Computed values

Compound  Space group  System  Method  Remark  Result  measured
barium indium gallium telluride BaInGaTe₄  P4/nbm, #125  -  r²SCAN+rVV10  -  ρ_calc 5.56 g/cm3; cohesive energy of the solid 3.49 eV atom⁻¹  -
Ag-Hg-Zn compound Ag₃HgZn  P3m1, #156  -  r²SCAN  -  ΔEf 0.1 eV atom⁻¹  -
GaAs with Zn impurities at 10^17 cm⁻³, grown at 900 °C under conditions corresponding to 0 on a scale from anion-poor (0) to anion-rich (1)  -  -  VASP (PBEsol)  -  log₁₀ of the free-hole density nh in cm⁻³ 17.79; log₁₀(compensating charge density/cm⁻³) 13.29; decimal logarithm of the solubility in atoms per cubic centimetre 20.23; supersaturation of the dopant -1.07 eV  -
Be2InF7  P21  -  r²SCAN+rVV10  -  effective mass of electrons 0.80 m0  -
crystal of CuI grown under hydrogen at 10^0 bar, anion share 0.77 and a temperature of 200 °C, with sulfur doping of 10^17 per cm³  -  -  VASP (PBEsol with hybrid band edges)  hydrogen from H2 or its compound with the anion, whichever gives it the lower chemical potential  log₁₀ of the free-hole density nh in cm⁻³ 18.66; log₁₀(compensating charge density/cm⁻³) 16.87; decimal logarithm of the solubility in atoms per cubic centimetre 16.58; supersaturation of the dopant 0.0200 eV  -
K-Au compound K₂Au  I4/mcm, #140  -  PBE  -  net magnetization 0.0 Bohr magnetons per atom  -
tetragonal TiRh  -  (101) surface plane  r²SCAN+rVV10  -  electron work function 4.3 eV  -
La2Pt6H  Fm-3m  no spin  r²SCAN  -  volume per atom 17 Å³ per atom  -
NdTmSiO5  C2/c  -  r²SCAN  -  ρ_calc 6.39 g/cm3; energy relative to the most stable decomposition products 0 meV/atom  -
sodium strontium arsenide NaSrAs  P-62m, #189  -  r²SCAN+rVV10  -  net magnetization 0.0 Bohr magnetons per atom  -
Ce-Ni-Ga compound CeNiGa₂  Cmmm, #65  -  BEEF-vdW  -  volume per atom 20 Å³ per atom  -
AlN: AlN with 2 O added and 3 N removed, in charge state +2, structure 1f754c  -  -  r²SCAN  -  ΔE vs. initial structure -1.30 eV  -
lithium aluminum sulfide Li₃AlS₃  C2/c, #15  -  r²SCAN+rVV10  -  volume per atom 18 Å³ per atom  -
silver aluminum sulfide AgAl₅S₈  P4₃32, #212  -  r²SCAN+rVV10  -  ρ_calc 3.23 g/cm3; energy relative to the most stable decomposition products 61 meV/atom; cohesive energy of the solid 4.42 eV atom⁻¹  Ag0.5Al2.5S4 (alloy, spinel, Fd-3m): density 3.26 g/cm³ (X-ray density)
crystal of CuGaO₂ with sodium doping of 10^18 per cm³, thermally annealed at 400 °C following 1100 °C growth at anion share 1 and copper share 0.5 under hydrogen at 10^−2 bar  -  -  VASP (PBEsol with hybrid band edges)  hydrogen from H2 or its compound with the anion, whichever gives it the lower chemical potential  acceptor ionization energy EA 0.452 eV  -
lutetium silver telluride LuAgTe₂  R3m, #160  -  r²SCAN+rVV10  -  net magnetization 0.0 Bohr magnetons per atom  -
Pd on the Rh(100) seed (0.2 ML/s deposition at 410 K)  -  -  VASP (PBE)  -  diffusion barrier on the terrace 0.694 eV; step-descent barrier 0.729 eV; log10 island density (cm^-2) 12.59; uncovered fraction of the seed surface after depositing 1 ML 19.8 %; atoms embedded in the seed layer by exchange 0.0 %  -
barium scandium telluride Ba₃ScTe₅  P6₃/mcm, #193  (11-22) surface plane  r²SCAN+rVV10  -  surface energy σ 0.6 J/m^2  -
cesium niobium bismuth antimonide CsNb₃Bi₂Sb₃  P6₃/mmc, #194  (0001) surface plane, another cut  r²SCAN+rVV10  -  surface energy σ 0.3 J/m^2  -
BaInGaO4  Pnma  -  r²SCAN+rVV10  -  ρ_calc 7.09 g/cm3; energy relative to the most stable decomposition products 126 meV/atom; cohesive energy of the solid 5.01 eV atom⁻¹  -
SrSn2As2  R-3m  -  HSE06  -  theoretical electronic band gap 0.0 eV  -
rubidium iridium phosphide RbIr₂P₂  I4/mmm, #139  -  r²SCAN+rVV10  -  net magnetization 0.0 Bohr magnetons per atom  -
Cs-Pt compound CsPt  P6₃/mmc, #194  (10-10) surface plane  PBE  -  surface energy σ 0.2 J/m^2  -
B33 HfPt  Cmcm, #63  -  PBE  -  theoretical electronic band gap 0.0 eV  -
LuOF  R-3m, #166  -  r²SCAN+D4  -  ΔEf -4.1 eV atom⁻¹  -
CdTeO4  P2/c  -  r²SCAN+rVV10  -  ΔEf -1.2 eV atom⁻¹  -
Mg-doped CuAlO₂ (10^20.7 cm⁻³) grown at 1100 °C with an anion share of 0.8 and a Cu share of 1  -  -  VASP (PBEsol with hybrid band edges)  -  supersaturation of the dopant -0.0328 eV  -
Sc₃Si₅ contact to 3 × 10²⁰ cm⁻³ doped Si with Ca first and 2/3 Ga in atomic plane 2  -  -  Ours   (LDA)  -  electron barrier height 0.453 eV; ideal work of separation 2.39 J/m^2; Fermi-level depth (in the slab's own bands) 0.00 eV; log10 of the p-type specific contact resistivity -9.14 Ω cm²  -
layered LiCrO₂  -  -  r²SCAN+U  -  highest magnetic moment on any atom 2.41 Bohr magnetons; saturation magnetic polarisation Js 0.00 T; energy change from FM to the most stable non-FM ordering -45 meV per magnetic atom  ordered moment 2.68 μB (for Cr, neutron diffraction)
hexagonal BaBr2  P-62m  -  r²SCAN+rVV10  -  volume per atom 33 Å³ per atom  BaBr2 (Pnma): volume 33.90 Å³/atom (diffraction)
Na₂CO₃  C2/m, #12  -  r²SCAN  -  net magnetization 0.0 Bohr magnetons per atom  -
D in Pd with 1000 ppm vacancies at 100 °C  -  -  VASP (PBEsol)  -  activation energy for migration 0.292 eV; E_bind (trap) 0.184 eV; base-10 logarithm of the apparent Sieverts coefficient in mol/(m³ Pa^½) 4.01; log10(permeability, mol/(s·m·Pa^0.5)) -7.109  -